formula, space group, theory, remark, formation energy per atom [eV atom⁻¹], measured
HfNbCN, P3m1, MS2, doubtful: it includes the strain energy of another functional's geometry, -1.10, -
CoCuAl, F-43m, DFT (PBEsol), -, 0.24, -
HfGeSi2O8, I-4m2, DFT (PBEsol), -, -2.52, -
A15 Nb3Sn, Pm-3n, AM05, -, -0.23, "NbSn0.3333 (alloy, Pm-3n): formation enthalpy -0.1678 eV/atom (298 K, Knudsen effusion mass spectrometry at high temperature)"
KNaTaNbO6, F-43m, DFT (PBEsol), -, -2.67, -
ordered W0.5Mo0.5Al5, P312, DFT (LDA), doubtful: it includes the strain energy of another functional's geometry, -0.21, -
Nb3MoS8, Cm, PET-OMat-S (machine-learned potential), doubtful: it includes the strain energy of another functional's geometry, -0.96, -
InGa3O6, Cm, MACE-MPA-0 (machine-learned potential), -, -1.93, -
ordered Hf0.375Ti0.625Si, Pm, SevenNet-l3i5 (machine-learned potential), -, -0.79, -
Cu2NiSn, Cmcm, RPBE, doubtful: it includes the strain energy of another functional's geometry, -0.04, "Cu2NiSn (alloy, Fm-3m): formation enthalpy -56.39 kJ/mol (298 K, tin solution drop calorimetry)"
M'-type YTaO4, -, DFT (PBE), -, -3.32, "formation enthalpy -2067 kJ/mol (M' monoclinic, powder, 298 K, oxide melt solution calorimetry with literature oxide enthalpies)"
HfZr2N3, P-3m1, MS2, doubtful: it includes the strain energy of another functional's geometry, -1.87, -
Mo3Se2S4, P1, PBE+D2, doubtful: it includes the strain energy of another functional's geometry, -0.82, -
Sc2GeSiO7, Cm, DFT (PBEsol), -, -2.92, -
CoMg4O5, Immm, DFT (LDA), doubtful: it includes the strain energy of another functional's geometry, -2.58, -
YScTa2O8, P2, DFT (PBE), doubtful: it includes the strain energy of another functional's geometry, -3.21, -